vdW-DF3-opt2 run on CuSO₄·5H₂O (No. 2) finished: magnetic moment = 0.05 μB per atom
r²SCANh run on L10 PtHg finished: volume = 17.5 Å³/atom; vs expt.: volume = 16.88 Å³/atom (diffraction)
optB86b-vdW run on LiGaSe2 (Pna21) finished: volume = 23.6 Å³/atom; vs expt.: volume = 22.98 Å³/atom (diffraction)
BEEF-vdW run on Ni₃TeO₆ (No. 146) finished: lattice parameter along the a axis = 5.181 Å, lattice parameter c = 14.020 Å; vs expt.: a = 5.106, c = 13.762 Å (295 K, X-ray powder diffraction)
vdW-DF3-opt2 run on Hf₂InC MAX phase finished: lattice parameter along the a axis = 3.306 Å, lattice parameter c = 14.744 Å; vs expt.: a = 3.31 Å (powder, X-ray diffraction)
rVV10 run on IrO₂ (No. 136) finished: formation energy from the elements = -1.01 eV atom⁻¹; vs expt.: formation enthalpy = -241.5 kJ/mol (298 K)
MS2 run on ThO2 (Fm-3m) finished: formation energy from the elements = -3.94 eV atom⁻¹; vs expt.: formation enthalpy = -1230.5 kJ/mol (single crystal, 298 K)
PBE0 run on zircon LuVO₄ finished: lattice parameter along the a axis = 7.035 Å, lattice parameter c = 6.209 Å; vs expt.: a = 7.026, c = 6.231 Å (zircon)
G₀W₀@HSE06 run on K2Au2SnS4 (P-1), on the r2SCAN+rVV10 structure finished: calculated band gap E_g = 3.45 eV; vs expt.: band gap = 2.78 eV
revPBE+D3 run on eta-TiNi3 (P63/mmc) finished: shear modulus (isotropic average) = 118 GPa, polycrystalline elastic modulus E = 300 GPa, Poisson's ratio (polycrystalline average) = 0.272, C11 = 391 GPa, C12 = 148 GPa, C13 = 118 GPa
vdW-DF2 run on V4O7 (P-1) finished: longitudinal sound velocity = 8.09 km/s, shear wave velocity = 4.24 km/s, T_D = 639 K; vs expt.: Debye temperature = 729 K
revTPSS run on ICl (No. 14) (remark: it relaxed far from the starting structure) finished: lattice parameter along the a axis = 13.287 Å, b = 6.306 Å, lattice parameter c = 11.773 Å, ∠(a, c) = 107.56 °